LAK run on MnRh2In in No. 123, +2% biaxial strain in the (001) plane finished: net moment = 1.18 μB per atom
r²SCAN run on Pb2MgSe3 in No. 71, +1% biaxial strain in the (001) plane finished: theoretical smallest direct gap = 1.485 eV
rVV10 run on C20H13Br2As in No. 2 finished: energy of formation = -0.03 eV per atom
PET-OMat-S (machine-learned potential) run on In5N2As3 in R3m finished: volume = 23.7 Å³ per atom
r²SCAN run on MnAuCoGe in F-43m finished: net moment = 1.55 μB per atom
SevenNet-0 (machine-learned potential) run on Nb5W4Co in No. 123, +3% biaxial strain in the (100) plane, other dimensions held (remark: not the ground state) finished: energy relative to the unstrained cell = 41.84 meV/atom, mean in-plane stress, positive in tension = 12.39 GPa
PET-OMat-S (machine-learned potential) run on tantalum metal in No. 223 finished: volume = 18.6 Å³ per atom [measured: Ta (P-421m): volume = 18.44 Å³/atom (295 K, diffraction)]
r²SCAN run on Al3B3Sb4As2 in No. 156 finished: density of states within about 0.4 eV of the Fermi level = 0.067 states/eV per atom, shear modulus (Hill average) = 46.47 GPa, Young's modulus (Hill average) = 115.6 GPa, elastic constant C11 = 132.2 GPa, elastic constant C12 = 42.77 GPa, elastic constant C13 = 36.17 GPa
r²SCAN run on bct tin in No. 139 finished: density of states within about 0.2 eV of the Fermi level = 0.521 states/eV per atom, mean Fermi velocity = 15.66 10⁵ m/s, shear modulus (Hill average) = 12.07 GPa, Young's modulus (Hill average) = 33.55 GPa, elastic constant C11 = 60.04 GPa, elastic constant C12 = 39.85 GPa [measured: Sn (I41/amd): shear modulus = 20 GPa, Young's modulus = 44.3 GPa (298 K, commercially pure)]
r²SCAN run on Mn4FeRu3Ni4Sn4 in No. 215 finished: volume = 14.3 Å³ per atom
HSE06 run on copper indium telluride in No. 31 finished: theoretical band gap = 0.40 eV [measured: CuInTe2 (chalcopyrite, I-42d): band gap = 1.01 eV]
LDA run on Zr2N2Te in P63/mmc finished: density of states within about 0.2 eV of the Fermi level = 0.120 states/eV per atom